Crystal & Space group & Case & Theory & Remark & Result & measured \\
\hline
CaZrNi10 & P6/mmm, #191 & - & PET-OMat-S (machine-learned potential) & - & lowest zone-centre optic mode frequency (negative when imaginary) 80.75 1/cm & - \\
K2FeCoSe4 & C2, #5 & ε_biax = +2.4% in the (001) plane, all other strains zero & MACE-MPA-0 (machine-learned potential) & - & strain energy 3.832 meV/atom; mean in-plane normal stress in the tension-positive convention 0.860 GPa & - \\
Fe3Ni2 & C2/m, #12 & - & MEAM (force field) & - & mean atomic volume 11.6 Å^3/atom & - \\
ScAlN2 & Cm, #8 & uniaxial [001] strain of -3% & GGA-PBE & - & CBM effective mass 0.90 m₀ & - \\
FeNbTe3 & P21/m, #11 & magnetic moments reversed on every other (010) plane & GGA-PBE & - & magnetic moment per atom 0.00 Bohr magnetons per atom & - \\
GaAlP2 & R3m, #160 & lattice parameters set to GaAlAs2 values & PET-OMat-S (machine-learned potential) & - & polycrystalline shear modulus in the Voigt-Reuss-Hill approximation 42.89 GPa; Hill-averaged Young's modulus 96.28 GPa; stiffness matrix element C11 104.3 GPa; stiffness matrix element C12 14.30 GPa; stiffness matrix element C13 8.85 GPa; stiffness matrix element C33 109.8 GPa & - \\
2H-WTe2 & P63/mmc & - & HSE06@PBE & - & calculated minimum direct energy gap 1.532 eV & - \\
SnSeS & - & ultrathin sheet, +1.5% in-plane biaxial strain & LDA & - & CBM depth below vacuum 5.59 eV & - \\
MgZn2Te3 & P63mc, #186 & - & MACE-MPA-0 (machine-learned potential) & - & formation energy per atom -0.62 eV atom⁻¹ & - \\
MgRuSn4 & I4/mcm, #140 & - & GGA-PBE & - & mean atomic volume 22.3 Å^3/atom & volume = 21.21 Å³/atom (diffraction) \\
ZrSnTe & P4/nmm & - & PBE+D3(BJ) & doubtful & DOS near EF (about ±0.2 eV) 0.242 states/eV per atom & - \\
ScGe3B3 & R3m & - & GGA-PBE & doubtful: it includes the strain energy of another functional's geometry & formation energy per atom 0.47 eV atom⁻¹ & - \\
Ba2VPtO6 & Fm-3m, #225 & - & r²SCAN & - & largest local magnetic moment (spin contribution) 0.420 Bohr magnetons & - \\
Ir2Pt2GeSi3 & Pm & - & r²SCAN & - & mean atomic volume 15.0 Å^3/atom & - \\
Sn3C2Ge & P63mc, #186 & - & rev-vdW-DF2 & - & DOS near EF (about ±0.4 eV) 0.209 states/eV per atom & - \\
Ga4SeS3 & - & ultrathin sheet, uniaxially strained in-plane by +0.8%, normal to a shortest lattice vector & r²SCAN & - & transverse in-plane strain ε_trans -0.180 % & - \\
Fe13Co3 & P4/mmm, #123 & +3% (001) biaxial strain & SevenNet-0 (machine-learned potential) & - & mean atomic volume 11.8 Å^3/atom & - \\
GaAlN2 & P3m1, #156 & -1% (0001) biaxial strain & PET-MAD-S 1.6 (machine-learned potential) & - & strain energy 3.047 meV/atom; mean in-plane normal stress in the tension-positive convention -4.556 GPa & - \\
Ba2ZrTiO6 & Fm-3m, #225 & - & LDA & - & formation energy per atom -3.65 eV atom⁻¹ & - \\
GaB3N2As2 & Pmm2, #25 & - & LDA & doubtful: it includes the strain energy of another functional's geometry & formation energy per atom 0.12 eV atom⁻¹ & - \\
alpha-cristobalite SiO2 & P41212 & - & non-SCC DFTB (tight binding) & - & mean atomic volume 13.5 Å^3/atom & volume = 14.27 Å³/atom (diffraction) \\
defect chalcopyrite cadmium gallium selenide & - & -3% (001) biaxial strain & LDA & - & calculated minimum direct energy gap 1.251 eV & unstrained CdGa2Se4 (I-4): smallest direct gap = 2.41 eV (optical absorption) \\
InGaSeTe & P-6m2, #187 & - & PBE+D3 & doubtful & polycrystalline shear modulus in the Voigt-Reuss-Hill approximation 14.32 GPa; Hill-averaged Young's modulus 36.51 GPa; stiffness matrix element C11 63.10 GPa; stiffness matrix element C12 19.11 GPa; stiffness matrix element C13 11.54 GPa; stiffness matrix element C33 40.31 GPa & - \\
GaAlB2P4 & Pmm2, #25 & - & rVV10 & - & CBM effective mass 0.71 m₀ & - \\